{"compound": "MnPtF6", "space_group": "R-3", "system": "+1% [11-20] uniaxial strain", "method": "HISS", "largest single-site spin moment (m_max) [Bohr magnetons]": 4.473}
{"compound": "Tl2MnSnSe4", "space_group": "I-42m", "system": "same cell size and shape as Tl2MnSnTe4", "method": "CAM-B3LYP", "remark": "doubtful: the result may have an error that comes from the set-up or the analysis", "largest single-site spin moment (m_max) [Bohr magnetons]": 4.632}
{"compound": "ErPtBi", "space_group": "F-43m", "system": "+1% biaxial strain in the (001) plane", "method": "r2SCAN meta-GGA", "largest single-site spin moment (m_max) [Bohr magnetons]": 2.836, "strain energy [meV per atom]": 2.195, "avg. in-plane stress (+ = tension) [GPa]": 1.588}
{"compound": "TiNiGe", "space_group": "F-43m", "system": "on the lattice of TiNiSn", "method": "DFT-LDA", "largest single-site spin moment (m_max) [Bohr magnetons]": 0.000}
{"compound": "Ca2MnI6", "space_group": "P-31m", "method": "HSE06 hybrid DFT", "largest single-site spin moment (m_max) [Bohr magnetons]": 4.554}
{"compound": "MgVO3", "space_group": "Cmcm", "system": "(100) plane strained biaxially by +1.6%", "method": "r2SCAN meta-GGA", "largest single-site spin moment (m_max) [Bohr magnetons]": 0.796, "strain energy [meV per atom]": 6.010, "avg. in-plane stress (+ = tension) [GPa]": 4.256}
{"compound": "Cr4PtGaS8", "space_group": "F-43m", "method": "HSE12s", "largest single-site spin moment (m_max) [Bohr magnetons]": 3.047}
{"compound": "NiSnF6", "space_group": "R-3", "system": "-3% [0001] uniaxial strain", "method": "HSE06 hybrid DFT", "largest single-site spin moment (m_max) [Bohr magnetons]": 1.817, "strain energy [meV per atom]": 2.228, "uniaxial stress σ (positive in tension) [GPa]": -1.635}
{"compound": "Ba2MnTeO6", "space_group": "Fm-3m", "lab value": "ordered moment 4.34 μB (for Mn, 2.1 K, neutron powder diffraction)", "method": "DFT (PBEsol)", "remark": "not the ground state", "largest single-site spin moment (m_max) [Bohr magnetons]": 4.110}
{"compound": "FeF4", "space_group": "Cmmm", "method": "PBEsol+SOC", "remark": "not the ground state", "largest single-site spin moment (m_max) [Bohr magnetons]": 3.162, "largest single-atom μ_orb (magnitude) [Bohr magnetons]": 0.005}
{"compound": "CoCr2SnO6", "space_group": "R3", "method": "TASK", "largest single-site spin moment (m_max) [Bohr magnetons]": 3.115}
{"compound": "NbVF6", "space_group": "I4/mmm", "system": "+1% [110] uniaxial strain", "method": "rMS-RPBEl", "largest single-site spin moment (m_max) [Bohr magnetons]": 2.459}
{"compound": "Cu2MnSnS4", "space_group": "I-4", "lab value": "Cu2MnSnS4 (I-42m): ordered moment 4.28 μB (single crystal, for Mn, 2 K, single-crystal neutron diffraction)", "method": "HISS", "remark": "not the ground state", "largest single-site spin moment (m_max) [Bohr magnetons]": 4.392}
{"compound": "Cs3CuF6", "space_group": "P-1", "method": "PBEsol+SOC", "largest single-site spin moment (m_max) [Bohr magnetons]": 1.070, "largest single-atom μ_orb (magnitude) [Bohr magnetons]": 0.096}
{"compound": "AgCr4NiS8", "space_group": "F-43m", "system": "same cell size and shape as AgCr4NiSe8", "method": "DFT (PBEsol)", "remark": "doubtful", "largest single-site spin moment (m_max) [Bohr magnetons]": 2.744}
{"compound": "BaCuO2", "space_group": "Cmcm", "method": "HSE06 hybrid DFT", "largest single-site spin moment (m_max) [Bohr magnetons]": 0.636}